Computed values

compound  space group  system  functional  remark  ω_max(Γ) [cm⁻¹]  experiment
RuPdNi2Si2  P4mm, #99  -  MACE-MPA-0 (machine-learned potential)  without LO-TO splitting  354  -
Ti5VC3  P31m  -  DFT-PBEsol  without LO-TO splitting  670  -
GeSi3O8  C2/m  -  DFT-r2SCAN  without LO-TO splitting  931  -
Li2BaSrSb2  P-3m1  on the lattice of Li2BaCaSb2  PET-OMAD-S+D3(BJ) (machine-learned potential)  without LO-TO splitting  393  -
Ba3NiO4  R-3c, #167  uniaxial strain ε = -2.4% along [11-20]  rigid-ion Morse (force field)  without LO-TO splitting  658  -
W3MoRu2  Cmmm  on the lattice of Nb3MoRu2  PET-OMAD-S (machine-learned potential)  without LO-TO splitting  209  -
MgTiAuZn  F-43m, #216  -  PET-OMat-S (machine-learned potential)  without LO-TO splitting  258  -
Ga2Al2N3P  Cmm2, #35  +1.5% equibiaxial strain in (001), other strain components zero  PET-MAD-S 1.6 (machine-learned potential)  without LO-TO splitting  609  -
Ba2V3O9  P21  +0.75% uniaxial strain along [001]  DFT-r2SCAN  without LO-TO splitting  946  -
GaGeBi  R-3m  -  DFT-r2SCAN  without LO-TO splitting  241  -
Ba2HfTaO6  Fm-3m  -  SevenNet-0 (machine-learned potential)  without LO-TO splitting  632  -
Li2TlI3  P-4m2, #115  -  DFT (LDA)  without LO-TO splitting  390  -
cadmium telluride (CdTe)  -  +1.6% strain along the [110] axis, no transverse cell relaxation  bond-order (force field)  without LO-TO splitting  181  unstrained CdTe (F-43m): highest zone-centre phonon = 141 cm⁻¹ (Raman scattering)
zinc-blende SiGe  F-43m  +2.25% uniaxial strain along [110]  GFN1-xTB (tight binding)  without LO-TO splitting  333  Si0.5Ge0.5 (diamond-type random alloy, Fd-3m): highest zone-centre phonon = 490 cm⁻¹ (film, 300 K, Raman scattering)
Hf2W3Mn  R-3m  -  DFT-r2SCAN  without LO-TO splitting  296  -
FrK4Br5  Immm, #71  -  PET-MAD-S 1.6 (machine-learned potential)  without LO-TO splitting  133  -